Computed values

When Mg4PAsI2 (space group P2/m, No. 10) is calculated with DFT-PBEsol, the formation energy is -0.83 eV/atom. We ran DFT-r2SCAN on InAs (space group I4/m, No. 87) and found that its volume is 23.6 Å³/atom. In the lab, InAs (F-43m) shows a volume of 27.79 Å³/atom (diffraction). When Sn2CGe (space group P63mc) (-2.4% biaxial strain in the (10-10) plane) is calculated with DFT-r2SCAN, the lattice constant c is 12.90 Å, the density is 6.262 g/cm³, the mean distance to the nearest neighbour is 2.302 Å, the shortest distance from Ge to its first shell of neighbours is 2.510 Å, the longest distance from Ge to its first shell of neighbours is 2.579 Å and the strain normal to the (10-10) plane is 1.791 %. When HgPbZn3S3Te2 (space group Cm, No. 8) (lattice parameters set to CdHgZn3S3Te2 values) is calculated with DFT-HSE06, the calculated smallest direct gap is 1.791 eV. When RbKCa2Sb2 (space group P4mm) is calculated with DFT-PBEsol, the shear modulus (Hill average) is 9.48 GPa, the Young's modulus (Hill average) is 24.49 GPa, the elastic constant C11 is 38.81 GPa, the elastic constant C12 is 4.65 GPa and the elastic constant C13 is 14.38 GPa. We ran vdW-DF-cx on Ba4PBiO (space group I4mm, No. 107) (remark: without LO-TO splitting) and found that its highest zone-center phonon frequency is 279 cm-1. We ran r2SCAN+D3(BJ) on InS (space group R-3m, No. 166) and found that its lattice constant a is 3.876 Å, its lattice constant c is 24.43 Å, its density is 4.603 g/cm³, its mean distance to the nearest neighbour is 2.522 Å, its shortest distance from In to its first shell of neighbours is 2.522 Å and its longest distance from In to its first shell of neighbours is 2.790 Å. Measurements on InS (Pnnm) find a density of 5.18 g/cm³. We ran DFT-r2SCAN on Al3PAs2 (space group Imm2, No. 44) and found that its density is 3.283 g/cm³, its mean distance to the nearest neighbour is 2.403 Å, its lattice constant a is 3.969 Å, its lattice constant b is 11.90 Å, its lattice constant c is 5.607 Å and its mean distance from the Al site to its 4 nearest neighbours is 2.430 Å. When MgHgO2 (space group R-3m, No. 166) is calculated with SCAN+rVV10, the volume is 13.1 Å³/atom. We ran DFT-PBEsol on PdPt2Sb2 (space group R-3m, No. 166) and found that its lowest optical phonon at the zone centre (negative if imaginary) is 75.37 cm⁻¹. When Cs2ZrCl6 (space group P-3m1) (+0.5% uniaxial strain along [1-100]) is calculated with HSE12+SOC, the calculated smallest direct gap is 5.511 eV, the energy relative to the unstrained cell is 0.048 meV/atom and the uniaxial stress, positive in tension is 0.094 GPa. When Cs2ZrCl6 (Fm-3m) is measured, the optical gap is 4.77 eV (nanostructure, UV-visible absorption onset). When InGaS2 (space group P21/m, No. 11) ((010) in-plane biaxial strain of +2.4%, no out-of-plane cell relaxation) is calculated with MACE-MPA-0 (machine-learned potential), the energy relative to the unstrained cell is 2.659 meV/atom and the mean in-plane stress, positive in tension is 0.566 GPa. We ran r2SCAN+rVV10 on CdZn4Se5 (space group I-4m2, No. 119) and found that its volume is 23.5 Å³/atom. When Ta2Ru2RhCo3 (space group C2/m, No. 12) is calculated with DFT-r2SCAN, the electron-phonon coupling constant λ is 0.374 and the electrons' mean free path at 300 K is 6.486 nm. When La3SnO (space group Pm-3m) (+1.6% biaxial strain in the (001) plane, other dimensions held) is calculated with WC, the density of states within about 0.2 eV of the Fermi level is 1.068 states/eV per atom. When HfTi2AlB (space group P4/mmm, No. 123) (lattice parameters set to HfTi2InB values) is calculated with DFT-r2SCAN, the mean distance to the nearest neighbour is 2.375 Å and the mean distance from the Al site to its 12 nearest neighbours is 3.122 Å.